DFT results

Task: estimate the optB88-vdW result for TaReS₂Se₂ (P3m1, #156).
Answer: volume 20.5 Å³/atom

Q: What does HSE give for UCdNAs (R-3m) (remark: doubtful: it includes the strain energy of another functional's geometry)?
A: The energy of formation is -0.93 eV/atom.

Q: What does vdW-DF3-opt2 give for Ga₄PAsSb₂ (Pmm2, #25) (uniaxial [010] strain of -0.75%)?
A: The energy relative to the unstrained cell is 0.393 meV/atom and the uniaxial stress, positive in tension is -0.546 GPa.

Task: estimate the GGA-PBEsol result for CuHfAs2 (R-3m).
Answer: volume 18.1 Å³/atom

Q: What does PET-OMat-S (machine-learned potential) give for Hf₃RuCd₂ (P4/mmm, #123) (remark: without LO-TO splitting)?
A: The top optical phonon is 164 cm-1.

Task: estimate the PET-OMAD-S+D3(BJ) (machine-learned potential) result for ZnS (P3m1, #156) (biaxial ε_∥ = -0.5%, (10-10) plane) (remark: without LO-TO splitting).
Answer: top optical phonon 355 cm-1
Measurements on unstrained ZnS (F-43m) find a highest zone-centre phonon of 276.9 cm⁻¹ (inelastic neutron scattering at room temperature).

Q: What does mBEEF give for MoSTe (F-43m, #216)?
A: The theoretical band gap is 0.00 eV.

Task: estimate the r2SCAN+D3(BJ) result for orthorhombic CuGeO₃ (Pmma, #51) (biaxial ε_∥ = -0.5%, (001) plane) (remark: not the ground state).
Answer: longest distance from Cu to its first shell of neighbours 1.930 Å and strain normal to the (001) plane 0.505 %

Task: estimate the MACE-MPA-0 (machine-learned potential) result for VWO₅ (Amm2, #38).
Answer: lowest optical phonon at the zone centre (negative if imaginary) -452.2 cm⁻¹

Task: estimate the SevenNet-0 (machine-learned potential) result for LiCu₃ (Pm-3m, #221) (+2.4% [110]/[001] shear strain) (remark: without LO-TO splitting).
Answer: top optical phonon 449 cm-1

Q: What does WC give for LiSrCuF₆ (P312, #149) (uniaxial [1-100] strain of +2.25%, laterally clamped)?
A: The net moment is 0.22 μB/atom.

Q: What does GGA-PBEsol give for orthorhombic ZnGeN₂ (Pna2₁, #33)?
A: The static permittivity is 10.6.

Q: What does GGA-PBEsol give for Hf₂ZrNi₄Sb₄ (I-42m, #121)?
A: The theoretical band gap is 0.63 eV.

Task: estimate the r²SCAN result for MgZnY₄O₈ (F-43m, #216).
Answer: static permittivity 14.3

Task: estimate the MACE-MPA-0 (machine-learned potential) result for D022 VNi₃.
Answer: volume 11.3 Å³/atom
As measured, it has a volume of 11.14 Å³/atom (diffraction).

Q: What does GGA-PBEsol give for MgV2S5O (Cm)?
A: The hole mass (harmonic mean over directions) is 0.929 m_e, the shear modulus (Hill average) is 11.08 GPa, the Young's modulus (Hill average) is 29.92 GPa, the highest zone-centre vibration of the computed cell is 572.0 cm⁻¹, the Poisson's ratio (Hill average) is 0.350 and the longitudinal speed of sound in a polycrystal is 4.044 km/s.